{"formula": "Cu2ZnSiTe4", "sg": "Pc", "xc": "DFT-HSE06", "calculated Eg^dir [eV]": 1.55, "calculated band-gap energy (incl. SOC) [eV]": 1.10, "lab value": "Cu2ZnSiTe4 (stannite, I-42m): band gap 1.47 eV (300 K, direct); Cu2ZnSiTe4 (tetragonal, I-42m): band gap 1.47 eV"}
{"formula": "thallium indium oxide (Tl3InO6)", "sg": "Ia-3, No. 206", "xc": "DFT-HSE06", "calculated Eg^dir [eV]": 0.79}
{"formula": "copper vanadium oxide (CuV2O6)", "sg": "Pbam, No. 55", "xc": "DFT-HSE06", "calculated Eg^dir [eV]": 3.74, "crystallographic density Dx [g/cc]": 3.32, "signed distance to the hull of all other phases (positive above) [meV/atom]": 16}
{"formula": "Zn2AlAsSe2", "sg": "C222, No. 21", "xc": "DFT-r2SCAN", "calculated Eg^dir [eV]": 1.87}
{"formula": "vanadium oxide (V2O5)", "sg": "C2/m, No. 12", "xc": "DFT-HSE06", "calculated Eg^dir [eV]": 4.14, "crystallographic density Dx [g/cc]": 3.01, "signed distance to the hull of all other phases (positive above) [meV/atom]": 39, "lab value": "V2O5 (Pmmn): smallest direct gap 2.3 eV (powder, diffuse reflectance); V2O5 (orthorhombic, Pmmn): density 3.36 g/cm³"}
{"formula": "Ge3As2Te6", "sg": "P6_3mc, No. 186", "xc": "DFT-HSE06", "calculated Eg^dir [eV]": 0.56}
{"formula": "Li2Cu8Mg2As4S13", "sg": "I222, No. 23", "xc": "DFT-r2SCAN", "calculated Eg^dir [eV]": 1.67}
{"formula": "lanthanum gold oxide (LaAuO)", "sg": "P4/nmm, No. 129", "xc": "DFT-HSE06", "calculated Eg^dir [eV]": 0.89}
{"formula": "Cu3ZnInSnO6", "sg": "C2", "xc": "HSEsol", "calculated Eg^dir [eV]": 1.93, "calculated band-gap energy (incl. SOC) [eV]": 1.92, "crystallographic density Dx [g/cc]": 6.48, "signed distance to the hull of all other phases (positive above) [meV/atom]": 9}
{"formula": "EuB2O4", "sg": "Pccn, No. 56", "xc": "DFT-HSE06", "calculated Eg^dir [eV]": 3.20, "calculated band-gap energy (incl. SOC) [eV]": 3.02, "crystallographic density Dx [g/cc]": 4.89, "signed distance to the hull of all other phases (positive above) [meV/atom]": 6, "lab value": "EuB2O4 (Pbcn): density 4.61 g/cm³"}
{"formula": "CsTaW3Te2S6", "sg": "P6_3/mmc, No. 194", "xc": "DFT-HSE06", "calculated Eg^dir [eV]": 1.62}
{"formula": "La2GaAlO6", "sg": "R-3", "xc": "DFT-r2SCAN", "calculated Eg^dir [eV]": 4.83}